1. AgInTe2 in I-42d, -2.4% biaxial strain in the (100) plane: HSE calculated band gap 0.99 eV [lab value: unstrained AgInTe2 (I-42d): band gap = 0.99 eV (300 K, indirect, absorption)]
2. MgLu3N in Pm-3m, no. 221: PBEsol+SOC calculated band gap 0.00 eV
3. Rb2LiRhBr6 in P-3m1, no. 164, +3% uniaxial deformation along [11-20], cell otherwise fixed: DD-r2SCANH calculated band gap 4.32 eV
4. Hg5MgS4Te2 in P3m1, no. 156: PBEsol+D3 calculated band gap 0.00 eV
5. ordered Mg0.4Zn0.6S0.2Se0.8 in R3m, no. 160, ε_biax = +1.6% in the (10-10) plane: PBE0 calculated band gap 3.12 eV
6. ordered Rb0.5Na0.5CaP in P4mm, no. 99: MS1 calculated band gap 1.58 eV
7. Cs2K2AgAuSb2 in P-1: DFT-LDA calculated band gap 0.81 eV
8. Mg4ZrSnO8 in P2/m, no. 10: DFT-LDA calculated band gap 3.53 eV
9. LaAgSi in I4_1md, no. 109: optB86b-vdW calculated band gap 0.00 eV
10. Ti3STe5 in P3m1: r2SCAN+rVV10 calculated band gap 0.00 eV
11. Rh2CdCu3 in Cmmm, no. 65, constrained to the Rh2CdZn3 lattice: r2SCAN+D3(BJ) calculated band gap 0.00 eV
12. CdAgCl3 in P-31m, no. 162, constrained to the MgAgCl3 lattice: HSE calculated band gap 3.82 eV
13. ordered Cd0.25Zn0.75Te in P-4m2, no. 115, ε_biax = +0.8% in the (001) plane: HSE calculated band gap 1.97 eV
14. LiBeAs in P63mc: HSE calculated band gap 1.97 eV
15. Zn4OTe3 in P-43m, no. 215, +3% biaxial (001) strain at constant perpendicular cell length: HSE (remark: doubtful) calculated band gap 0.41 eV
16. Sc4Au4CuAg3 in I4mm, no. 107: r2SCAN+SOC calculated band gap 0.00 eV
17. 3R-moly disulfide in R3m, no. 160, +1% uniaxial deformation along [0001]: HSE06+D3(BJ) calculated band gap 1.48 eV
18. TaRh2Ga in P4/mmm, no. 123: GGA-PBEsol calculated band gap 0.00 eV
19. MgZn3O4 in P3m1, +2.25% uniaxial strain along [0001], other dimensions held: HSE calculated band gap 2.83 eV [lab value: Mg0.25Zn0.75O (alloy, wurtzite, P63mc): band gap = 3.8 eV (film, 300 K, optical absorption)]
20. InGa2P2As in I-4m2, no. 119, under 1.5 GPa pressure: HSE calculated band gap 1.76 eV
21. ordered Ba0.5Sr0.5PtGa in P-3m1, no. 164: HSE calculated band gap 0.00 eV
22. K3Cd2Cl7 in I4/mmm: vdW-DF-C09 calculated band gap 2.56 eV
23. HfS2 (hafnium(IV) sulfide) in C2/m, no. 12: r²SCAN calculated band gap 1.41 eV [lab value: HfS2 (1T layered, P-3m1): band gap = 2.0 eV]
24. Ti4Ni4In2BiSb in I-4, no. 82: HISS calculated band gap 0.50 eV
25. Sb3Al2AsN2P2 in Cm: HISS+SOC calculated band gap 0.00 eV
26. Ba4BiTe2Br in I4/mmm: HSE calculated band gap 1.10 eV
27. In2AlP2As in I-4m2, no. 119, under 2 GPa pressure: HSE calculated band gap 1.90 eV
28. rock-salt magnesium telluride, ε_biax = +3% in the (111) plane: r²SCAN calculated band gap 0.63 eV [lab value: unstrained MgTe (phase not stated): band gap = 3.49 eV]
29. KNa2Au3P2 in R-3m, no. 166: revPBE0 calculated band gap 1.77 eV
30. Ag3TaTe4 in P-43m, no. 215: CAM-B3LYP calculated band gap 4.46 eV
31. SrPtGa in P6_3/mmc, no. 194: HSE calculated band gap 0.00 eV
32. NaAgIn2S4 in I-4, no. 82, constrained to the NaAgGa2S4 lattice: GGA-PBEsol calculated band gap 1.26 eV